At the PBEsol level, orthorhombic perovskite barium titanate shows a lattice constant a of 3.961 Å, a b of 5.684 Å, a lattice parameter c of 5.707 Å, a density ρ of 6.028 g/cm³, a mean nearest-neighbour distance of 2.071 Å and a shortest interatomic distance involving Ti of 1.867 Å. In the lab, it shows a = 3.99, b = 5.669, c = 5.682 Å (diffraction, on the paper's own axes). In the lab, BaTiO3 (tetragonal, P4mm) shows a density of 6.01 g/cm³ (single crystal).

According to r²SCAN, WHfN2 (P-6m2, #187) (+3% isotropic strain within the (0001) plane) has a lattice constant a of 3.033 Å, a lattice parameter c of 5.605 Å, a density ρ of 14.52 g/cm³, a mean nearest-neighbour distance of 2.210 Å, a d_min(N–first shell) of 2.175 Å and a longest N bond length in the first coordination shell of 2.580 Å.